Calculated properties

Formula & Space group & Method & Remark & Result & experiment \\
\hline
rhombohedral ZnCuCl$_{3}$ & R-3c & HSE06 hybrid DFT & - & calculated band gap 2.7 eV & - \\
orthorhombic ZrLaOS$_{2}$ & Pnma & r2SCAN+rVV10 & the magnetic order is undecided & magnetic moment 0.1 μB per atom & - \\
orthorhombic SnPtSe & Pca2$_{1}$ & HSE06 hybrid DFT & - & calculated least direct gap 0.88 eV & - \\
full-Heusler SnMnPd$_{2}$ & - & r2SCAN meta-GGA & - & largest atomic moment 4.21 μB; magnetisation 0.78 T; size of the spin polarisation at Fermi level 10 %; lead of parallel spins over the best other order 31 meV per magnetic atom & ordered moment = 4.23 μB (for Mn, magnetic and neutron diffraction study), saturation moment per atom = 1.06 μB (L21, spontaneous magnetisation at 4.2 or 5 K) \\
trigonal Al$_{5}$AgCa$_{3}$ & P-3m1 & r2SCAN meta-GGA & - & logarithmic mean energy of the phonons that couple in r2SCAN 22.1 meV; London penetration depth without defects in r2SCAN 48 nm; coherence length without defects in r2SCAN 3682 nm; product of λ and the phonons' mean square energy in r2SCAN 221 meV² & - \\
rhombohedral HgBiAgBr$_{6}$ & R3 & r2SCAN+rVV10 & - & formation energy -0.6 eV per atom & - \\
cubic ordered LiI$_{0.5}$Cl$_{0.5}$ & Fd-3m & HSE06 hybrid DFT & - & calculated band gap 4.5 eV & - \\
orthorhombic PdSiTe & Pca2$_{1}$ & r2SCAN+rVV10 & - & density 7.26 g/cm³; energy above competing phases 90 meV/atom; cohesive energy 4.22 eV/atom; states at Fermi level 0.08 per eV per atom & - \\
hexagonal niobium monosulfide (NbS) & P-6m2 & r2SCAN meta-GGA & - & phonon-limited resistivity at 300 K along the best direction in r2SCAN 12.99 μΩ cm; ratio of the highest to the lowest resistivity by direction in r2SCAN 1.81; phonon-limited resistivity at 77 K by Ziman's formula 2.09 μΩ cm; rise of the phonon-limited resistivity with temperature at 300 K in r2SCAN 0.39 % per K; Drude lifetime of the electrons at 300 K in r2SCAN 7.1 fs; plasma energy in r2SCAN 6.09 eV & - \\
TiMoTc2 & Fm-3m & r2SCAN, from the optical spectrum & - & plasma energy of the free electrons 4.18 eV & - \\
monoclinic Hg$_{3}$SO$_{4}$ & Cm & r2SCAN+rVV10 & - & magnetic moment 0.0 μB per atom & - \\
Pb2BeO3 & R32 & DD-r2SCANH with spin-orbit coupling & - & calculated band gap 4.3 eV & - \\
cubic Sn$_{4}$SbSe$_{3}$ & Pm-3m & r2SCAN meta-GGA & - & calculated band gap 0.0 eV & - \\
cubic TcZrNaH$_{6}$ & F-43m & r2SCAN meta-GGA & - & volume 8 Å³ per atom & - \\
SrMg4Sb2Te2 & R-3m & r2SCAN meta-GGA & - & density-of-states mass of the electrons 1.79 mₑ; electron mass in the lightest direction in r2SCAN 0.29 mₑ; electron mass in the heaviest direction in r2SCAN 1.11 mₑ; electrons' distance to the next band at their edge 0.32 eV; density-of-states mass of the holes 2.38 mₑ; hole mass in the lightest direction 0.76 mₑ & - \\
triclinic GaSbP$_{2}$O$_{8}$ & P1 & r2SCAN meta-GGA & - & volume 15 Å³ per atom & - \\
monoclinic lithium molybdate (Li$_{2}$MoO$_{4}$) & C2/c & r2SCAN+rVV10 & - & calculated band gap 3.5 eV & - \\
orthorhombic OsMgB$_{4}$ & Cmmm & r2SCAN meta-GGA & - & density 7.53 g/cm³; energy above competing phases 65 meV/atom; cohesive energy 5.95 eV/atom; states at Fermi level 0.24 per eV per atom & - \\
Hg3TeF6 & R-3 & rev-vdW-DF2 & - & density 7.33 g/cm³ & - \\
Na7Pd3As2 & P-3m1 & r2SCAN meta-GGA & - & mean ε2 of the transitions between bands from 800 to 2500 nm 13.3; mean absorption of a small sphere in water from 700 to 1350 nm 13.4 μm² per μm³; mean absorption of a small sphere in water from 400 to 700 nm 39.2 μm² per μm³ & - \\
CsTaB2O6 & Amm2 & DFT (PBEsol) & - & calculated least direct gap 3.64 eV & - \\
trigonal Cu$_{3}$LaSe$_{3}$ & P-31m & a calculation of effective masses (r2SCAN on HSE06's structure, without spin-orbit coupling) & - & hole mass in the lightest direction 0.56 mₑ; hole mass in the heaviest direction 1.21 mₑ; holes' distance to the next band at their edge 0.00 eV; electrons' least distance to the next band, among the states near their edge 0.09 eV; holes' least distance to the next band, among the states near their edge 0.00 eV; distance from the electrons' edge to the other spin's 0.00 eV & - \\
Li4Au2InSn & R3m & r2SCAN meta-GGA & - & volume 17 Å³ per atom & - \\
cubic SnPtLi$_{2}$ & F-43m & r2SCAN meta-GGA & - & density 8.67 g/cm³; energy above competing phases -57 meV/atom; states at Fermi level 0.32 per eV per atom & - \\
tetragonal Ga$_{2}$SrTe$_{4}$ & I-4 & HSE06 hybrid DFT & - & formation energy -0.8 eV per atom & - \\
BaMn2Sb2 & I4/mmm & r2SCAN meta-GGA & - & electron effective mass 0.37 electron masses & - \\
B2 AuCd & Pm-3m & r2SCAN meta-GGA & - & density 13.65 g/cm³; energy above competing phases 5 meV/atom; cohesive energy 2.46 eV/atom; states at Fermi level 0.24 per eV per atom & AuCd (trigonal, P31m): density = 14.02 g/cm³ (298 K, X-ray density, X-ray diffraction) \\
hexagonal Pd$_{2}$IrLi$_{3}$ & P-6m2 & DFT (PBEsol) & - & magnetic moment 0.0 μB per atom & - \\
rhombohedral Zn$_{3}$CdKP$_{3}$ & R3m & r2SCAN meta-GGA & - & volume 21 Å³ per atom & - \\
tetragonal cadmium orthosilicate (Cd$_{2}$SiO$_{4}$) & I-42m & r2SCAN meta-GGA & - & formation energy -2.0 eV per atom & - \\
tetragonal OsNb$_{2}$H$_{2}$ & I4/mmm & r2SCAN meta-GGA & - & magnetic moment 0.0 μB per atom & - \\
K2TlSb & Fm-3m & HSE06 hybrid DFT & - & volume 36 Å³ per atom & - \\